Simulation summary

Q: What does PET-OMAD-S (machine-learned potential) give for Y2SiGe (space group Amm2) (1 + 1 superlattice)?
A: The V/N is 21.5 Å^3/atom.

Task: estimate the MACE-MPA-0 (machine-learned potential) result for AgInSeS (space group Pm) (1 + 1 superlattice).
Answer: V/N 27.4 Å^3/atom

Q: What does PET-OMat-S (machine-learned potential) give for the zinc tin telluride ZnSnTe2 (space group R-3m) (2 + 2 superlattice)?
A: The V/N is 28.1 Å^3/atom.

Measurements on CaSnO3 (Pm-3m) find a volume of 10.97 Å³/atom (diffraction).
Task: estimate the SevenNet-0+D3(BJ) (machine-learned potential) result for calcium stannate (CaSnO3) (space group Cmcm).
Answer: V/N 12.3 Å^3/atom